Computed values

1. GaRu$_{2}$Lu in No. 225: r²SCAN formation energy per atom -0.33 eV per atom
2. B2 RhY in No. 221: r²SCAN formation energy per atom -0.87 eV per atom; vs experiment: formation enthalpy = -0.789 eV/atom (298 K, high temperature calorimetry)
3. Hf$_{3}$ScN$_{4}$ in No. 221: r²SCAN formation energy per atom -2.01 eV per atom
4. CoTi$_{2}$ in No. 140: PBEsol formation energy per atom -0.28 eV per atom
5. TcDyB$_{2}$ in No. 62: r²SCAN formation energy per atom -0.64 eV per atom
6. Tl3W4O12 in Im-3m: r²SCAN formation energy per atom -1.87 eV per atom
7. rock-salt HfC: r²SCAN formation energy per atom -1.09 eV per atom; vs experiment: formation enthalpy = -208 kJ/mol, or -1.08 eV/atom (NaCl-type)
8. V5Ni4P4 in I4/m: r²SCAN formation energy per atom -0.81 eV per atom
9. TaNbCH in No. 156: r²SCAN formation energy per atom -0.57 eV per atom
10. GeMoO$_{4}$ in No. 12: PBEsol formation energy per atom -1.85 eV per atom
11. Ba$_{4}$N$_{2}$Br in No. 166: r²SCAN+rVV10 formation energy per atom -1.12 eV per atom
12. coesite (SiO$_{2}$) in No. 15: r²SCAN formation energy per atom -3.01 eV per atom; vs experiment: formation enthalpy = -905.47 kJ/mol (coesite, 298 K)
13. GaZn$_{2}$CuO$_{4}$ in No. 31: PBEsol formation energy per atom -1.34 eV per atom
14. Zn$_{5}$O$_{4}$ in No. 115: r²SCAN formation energy per atom -1.35 eV per atom
15. SnK$_{3}$CsGe$_{8}$ in No. 107: r²SCANh formation energy per atom -0.13 eV per atom
16. BeGeN2 in P3m1: r²SCAN+rVV10 formation energy per atom -0.47 eV per atom
17. Cd2In3Sn3O12 in R3, no spin: r²SCAN formation energy per atom -1.68 eV per atom
18. Mg$_{2}$LaSi$_{2}$ in No. 123: r²SCAN formation energy per atom -0.53 eV per atom
19. Sc$_{2}$B$_{2}$O in No. 38: r²SCAN formation energy per atom -1.56 eV per atom
20. Sc2Ti2Cu2O in I4/mmm: r²SCAN formation energy per atom -1.00 eV per atom
21. AlNb$_{2}$ZrC$_{2}$ in No. 63: r²SCAN formation energy per atom -0.72 eV per atom
22. Ga$_{2}$Y in No. 191: r²SCAN formation energy per atom -0.77 eV per atom; vs experiment: formation enthalpy = -204 kJ/mol (give or take 0.024, by direct synthesis calorimetry)
23. YPaC3 in P4/mmm: r²SCAN formation energy per atom -0.41 eV per atom
24. D022 TiAl3 in I4/mmm: r²SCAN formation energy per atom -0.43 eV per atom; vs experiment: formation enthalpy = -145.2 kJ/mol (from fcc Al and alpha-Ti)
25. Ta$_{3}$P in No. 82: r²SCAN formation energy per atom -0.65 eV per atom
26. W$_{3}$Nb$_{6}$Ta in No. 11: r²SCAN formation energy per atom -0.02 eV per atom
27. Cr$_{4}$V$_{2}$Ta$_{3}$ in No. 74: PBEsol formation energy per atom -0.17 eV per atom
28. AlHf$_{2}$N MAX phase: r²SCAN formation energy per atom -1.17 eV per atom
29. AlCo$_{4}$Fe$_{5}$ in No. 129: r²SCAN formation energy per atom -0.26 eV per atom
30. Pd$_{11}$MgP$_{2}$ in No. 123: r²SCAN formation energy per atom -0.46 eV per atom
31. BeZr$_{2}$B$_{3}$ in No. 191: r²SCAN formation energy per atom -0.87 eV per atom
32. Ta2Ni3Zn in P63/mmc: r²SCAN formation energy per atom -0.21 eV per atom